crystal, symmetry, observed, method, remark, result
rock-salt YN, Fm-3m, band gap 1.5 eV, HSE, -, computed bandgap energy 1.08 eV
Sc2CoCu, "P4/mmm, #123", -, r2SCAN+rVV10, the magnetic order is undecided, net spin moment 0.00 μB per atom
La2ZnO4, "I4/mmm, #139", -, r²SCAN, -, density 6.60 g/cm^3; atomisation energy per atom 5.99 eV per atom
Zr2TlC MAX phase, -, -, r²SCAN, -, net spin moment 0.00 μB per atom
SrHf3P4, "R-3m, #166", -, "phonons alone in PBEsol, at 300 K", -, 300 K mean free path of conduction electrons 6.8 nm
RbLiS, "Pnma, #62", RbLiS (P4/nmm): volume 23.67 Å³/atom (diffraction), r²SCAN, -, V/N 26.7 A^3/atom
NaGeN, P63mc, -, HSE, -, computed direct gap E_g^dir 2.97 eV; density 4.26 g/cm^3; formation energy with respect to competing phases 88 meV per atom
Rb2MnBr4, "I4/mmm, #139", -, r2SCAN+U+rVV10, -, electron effective mass m* 0.50 m_0
GaO(OH), "P21/m, #11", "GaO(OH) (Pnma): formation enthalpy -705.1 kJ/mol (powder, from solubility measurements and heat-capacity entropy)", r2SCAN+rVV10, -, ΔH_f -1.75 eV per atom
Ta3Ru4Rh2B6, P1, -, r²SCAN, -, V/N 11.3 A^3/atom
AuInCl4, "C2/c, #15", -, r2SCAN+rVV10, -, V/N 26.8 A^3/atom
Li4AlH3O2, "R-3m, #166", -, the Bethe-Salpeter equation (on r2SCAN's bands), -, S_1 exciton binding energy (BSE) 0.700 eV; energy of the first bright exciton relative to the lowest singlet exciton 0.000 meV; total oscillator strength per unit volume of the lowest-energy bright exciton 10.13 per nm³